Formula  Symmetry  System  expt.  Theory  Remark  Result
Li2TaNbO6  No. 146  ε_biax = +0.5% in the (11-20) plane  -  CHGNet 0.3.0 (machine-learned potential)  -  average volume per atom 11.1 Å³/atom
hcp Li  P63/mmc  +2% uniaxial strain along [11-20]  unstrained Li (P63/mmc): volume 21.34 Å³/atom (78 K, diffraction)  PBE  -  average volume per atom 20.2 Å³/atom
PbSnI6  No. 146  -  -  PBE0@PBE  -  theoretical band gap 2.04 eV
Ge2SbScTe5  No. 156  -  -  r2SCAN  -  effective mass of electrons 0.19 m_0
KCu2NbSe4  No. 40  -  -  PW91  doubtful  mh* (harmonic average over directions) 0.917 m_0
CaNi2As2  I4/mmm  -  -  SCAN  doubtful: it includes the strain energy of another functional's geometry  E_f -0.74 eV per atom
ZrGeO4  No. 119  -  -  PBEsol  -  GH 56.35 GPa; polycrystalline Young's modulus (Hill) 153.4 GPa; elastic tensor component C11 318.0 GPa; elastic tensor component C12 100.9 GPa; elastic tensor component C13 138.9 GPa
Th2BiN2  No. 139  at 2 GPa  Th2BiN2 ((Na,Bi)2O2Cl type, I4/mmm) at ambient pressure: a = 4.075, c = 13.62 Å; Th2BiN2 ((Na0.25Bi0.75)2O2Cl type, I4/mmm) at ambient pressure: density 10.3 g/cm³ (X-ray density)  r2SCAN  -  lattice parameter a 4.046 angstrom; c 13.94 angstrom; density ρ 10.20 g/cm³; mean distance to the closest neighbouring atom 2.601 angstrom; smallest first-neighbour distance of bismuth 3.692 angstrom; longest Bi bond length in the first coordination shell 4.046 angstrom
TaWC2  No. 123  ε_biax = +0.75% in the (001) plane  -  PBEsol  -  lattice parameter a 3.126 angstrom; c 4.397 angstrom; density ρ 15.03 g/cm³; mean distance to the closest neighbouring atom 2.199 angstrom; smallest first-neighbour distance of tantalum 2.199 angstrom; longest Ta bond length in the first coordination shell 2.210 angstrom
InAlAsSb  Pmm2  -0.75% biaxial strain in the (100) plane  -  PBE  without LO-TO splitting  highest phonon wavenumber at q = 0 (without LO–TO splitting) 317 cm⁻¹
W2SSe3  No. 11  -  -  optB88-vdW  -  ΔE relative to the Pmn21 configuration 0.329 meV per atom
Ag2S  No. 63  -  Ag2S (monoclinic, P21/c): band gap 1.0 eV  HSE06+D4  doubtful: the step to a band edge, which was taken from another method's bands, may not hold here  theoretical minimum vertical band gap 1.677 eV
Pt8In2Bi  P4/mmm  -  -  PBE  -  E_f -0.27 eV per atom
Ti2NiAl5  No. 3  -  -  PBEsol  -  near-Fermi-level density of states (DOS, window half-width ≈ 0.2 eV) 0.613 states/eV per atom
Fe3PdNi2  No. 12  ε_biax = +2% in the (001) plane  -  PET-OMat-S (machine-learned potential)  -  energy relative to the unstrained structure 7.782 meV per atom; mean in-plane stress σ∥ (positive = tensile) 5.003 GPa
Hf2TiVO8  No. 8  ε_biax = +3.6% in the (001) plane  -  MACE-MPA-0+D3(BJ) (machine-learned potential)  -  average volume per atom 14.0 Å³/atom
Ba2SnTiO6  No. 225  at 3 GPa  -  PBEsol  doubtful; without LO-TO splitting  highest phonon wavenumber at q = 0 (without LO–TO splitting) 763 cm⁻¹
AuNi3In2  P-6m2  -  -  PBEsol  -  E_f -0.12 eV per atom
In4AsN3  No. 215  +1.5% uniaxial strain parallel to [111]  -  SCAN  -  average volume per atom 18.4 Å³/atom
Y2ScBN4  No. 8  -  -  MACE-MPA-0 (machine-learned potential)  -  average volume per atom 17.6 Å³/atom
Lu2NiSi4O12  No. 12  -  -  PBE+U  -  average volume per atom 12.2 Å³/atom
SrCaSn2O6  Fm-3m  at 5 GPa  -  PBE  -  effective mass of electrons 0.22 m_0
CuAu-ordered InGaP2  No. 115  ε_biax = +2% in the (001) plane  -  PBE  doubtful  static εr 15.5
Ti3WIrCu5  No. 38  at 4 GPa  -  WC  -  near-Fermi-level density of states (DOS, window half-width ≈ 0.2 eV) 0.691 states/eV per atom